[GGA-PBE] ordered Si₀.₁Ge₀.₉ (R3m): calculated E_g = 0.00 eV
[r²SCAN] In2AlP2As (Imm2): volume per atom = 24.6 Å^3/atom
[GGA-PBEsol] ZrSiO4 (P21212), on the lattice of GeSiO4 (remark: without LO-TO splitting): highest phonon wavenumber at q = 0 (without LO–TO splitting) = 975 cm-1; vs lab value: unstrained ZrSiO4 (zircon, tetragonal, I41/amd): highest zone-centre phonon 1008 cm⁻¹ (Raman spectroscopy)
[LAK] SnVGe₂ (P4̄m2): ΔE_f = 0.48 eV atom⁻¹
[CHGNet 0.3.0 (machine-learned potential)] ordered Ge₀.₅Si₁.₅C₃ (Cm), (010) plane strained biaxially by -1.2% (remark: doubtful: it relaxed to a cell whose proportions differ from the given one's by over 8%): total energy per atom referenced to zero strain = 4.423 meV per atom, mean biaxial stress (tension positive) = -6.188 GPa
[GLLB-SC] delafossite CuRhO₂, -1.6% [11̄00] uniaxial strain (remark: doubtful): CBM effective mass = 0.57 m_0
[PBE0@PBE] ordered Ge₀.₄Si₀.₆ (Cm): calculated E_g = 1.63 eV
[r²SCAN] YLuO3 (P3m1): volume per atom = 13.1 Å^3/atom
[GGA-PBEsol] FePdNi (Imm2), -1% [010] uniaxial strain: volume per atom = 12.2 Å^3/atom
[GGA-PBEsol] NbW₂Mo (Pm), -0.75% [100] uniaxial strain: density of states within about 0.2 eV of the Fermi energy = 0.425 states/eV per atom, average v_F = 7.558 10⁵ m/s
[GFN1-xTB (tight binding)] Ga5NP4 (R3m): wavenumber of the lowest-lying optical phonon at the Brillouin zone centre (negative if imaginary) = 49.78 cm-1
[HSE06@PBE] SrGaSnH (P3m1), using the SrGaGeH cell parameters: calculated E_g = 0.54 eV
[GLLB-SC] Cs₂AgYCl₆ (Fm3̄m): CBM effective mass = 0.50 m_0
[GGA-PBE] ZrHfC2 (P4/mmm): volume per atom = 12.8 Å^3/atom
[MACE-MPA-0 (machine-learned potential)] Li₂NbBiO₆ (R3): volume per atom = 12.4 Å^3/atom
[GGA-PBEsol] AuCuIn2O4 (C2/m), -0.8% uniaxial strain along [100]: total energy per atom referenced to zero strain = 0.614 meV per atom, uniaxial tensile stress (negative in compression) = -1.486 GPa
[GFN1-xTB (tight binding)] GaAs (P63/mmc): Debye temperature from elastic constants = 200.8 K; vs lab value: GaAs (cubic, F-43m): Debye temperature 344 K
[PET-OMAD-S (machine-learned potential)] YSc₄InN₆ (C2/m): wavenumber of the lowest-lying optical phonon at the Brillouin zone centre (negative if imaginary) = 134.0 cm-1
[r²SCAN] SnC (P-6m2): ΔE_f = 1.64 eV atom⁻¹
[GGA-PBEsol] Cs₂LiSbI₆ (Fm3̄m): volume per atom = 41.0 Å^3/atom
[GGA-PBEsol] WN (P6₃/mmc): volume per atom = 10.0 Å^3/atom; vs lab value: WN (P-6m2): volume 10.23 Å³/atom (diffraction)
[GGA-PBEsol] ordered W₀.₅Mo₀.₅N (P6₃/mmc), (0001) plane strained biaxially by -0.8%: volume per atom = 9.8 Å^3/atom
[rSCAN] CrSBr (Pmmn), -1.6% [001] uniaxial strain: maximum local spin moment = 2.876 μ_B; vs lab value: CrSBr (Pmmn): ordered moment 3.09 μB (for Cr, at 1.8 K, by neutron diffraction, on a powder)
[GGA-PBEsol] CdSO₄ (F4̄3m), pressurized to 1.5 GPa: volume per atom = 23.3 Å^3/atom; vs lab value: CdSO4 (Pmn21) at ambient pressure: volume 12.12 Å³/atom (diffraction)
[r²SCAN] Y₅Pb₃ (P6₃/mcm), (101̄0) plane strained biaxially by +3%: lattice parameter c = 6.860 Å, ρ_calc = 7.199 g/cm3, nearest-neighbor distance averaged over all atoms = 3.150 Å, minimum first-shell coordination distance d_min of Y = 3.083 Å, largest Y–ligand distance in the first coordination shell = 4.068 Å, perpendicular strain ε_⊥ along the (101̄0) normal = -1.440 %
[Stillinger-Weber (force field)] ordered Zn₀.₅Hg₀.₅Te (R3m): wavenumber of the lowest-lying optical phonon at the Brillouin zone centre (negative if imaginary) = 45.26 cm-1
[PBE+D3(BJ)] HfMoS₄ (P6̄m2), using the WMoS₄ cell parameters (remark: doubtful): density of states within about 0.2 eV of the Fermi energy = 0.150 states/eV per atom
[RPBE] Sn₃MoSe₄Te₄ (P3m1): density of states within about 0.4 eV of the Fermi energy = 0.494 states/eV per atom
[GGA-PBEsol] PbZrTa2Se8 (Cm): ΔE_f = -0.61 eV atom⁻¹
[GGA-PBE] GeNbO₃ (Amm2): ρ_calc = 5.235 g/cm3, nearest-neighbor distance averaged over all atoms = 1.969 Å, a-axis length = 4.131 Å, unit cell dimension b = 5.661 Å, lattice parameter c = 5.792 Å, average of the 6 shortest interatomic distances from the Nb site = 2.043 Å
[LDA] Cr (Im3̄m) (remark: doubtful): bulk modulus K = 314 GPa; vs lab value: bulk modulus 160.2 GPa
[GGA-PBE] Sn₃C (R3m): volume per atom = 23.7 Å^3/atom